First-principles data

formula & space group & system & method & remark & result & measured \\
\hline
B20 AlPt & P2_13 & Mg_Al, 1/16 substitution & AM05 & - & density of states within about 0.4 eV of the Fermi level 0.283 states/eV per atom & - \\
Ag3Cu4 intermetallic & R3 & - & DFT-r2SCAN & - & lattice constant a 7.156 Å; lattice constant c 6.652 Å & - \\
rutile germanium oxide & - & substitutional vanadium impurity at the germanium site, 1/8 substitution & DFT-HSE06 & - & calculated widest gap near the Fermi level 3.238 eV; calculated gap between filled and empty levels 3.238 eV; net spin moment of the cell 1 μB; largest spin moment on one atom 1.001 μB & undoped GeO2 (rutile, P42/mnm): band gap 4.68 eV (10 K, optical absorption) \\
rubidium chloride (RbCl) & R3m & Se_Cl (site 2 of 2), 1/14 substitution & TASK & doubtful: differences from other cells or methods may come from unequal k-meshes, smearings or other settings & largest spin moment on one atom 0.545 μB & - \\
Zr2Hf2S3O3 & Cm & - & MACE-MPA-0 (machine-learned potential) & - & bulk modulus 78 GPa & - \\
Cs2OsO4 & I-42m & - & DFT-r2SCAN & - & shear modulus (Hill average) 2.83 GPa; Young's modulus (Hill average) 7.98 GPa; elastic constant C11 25.22 GPa; elastic constant C12 12.03 GPa; elastic constant C13 11.02 GPa; elastic constant C33 17.58 GPa & - \\
NiAu4Ag intermetallic & P4/mmm & - & MACE-MPA-0 (machine-learned potential) & - & lowest optical phonon at the zone centre (negative if imaginary) 42.21 cm⁻¹ & - \\
GaSBr & Pmn2_1 & - & HSE06+D3 & - & lattice constant a 3.707 Å; lattice constant b 8.141 Å; lattice constant c 5.297 Å & - \\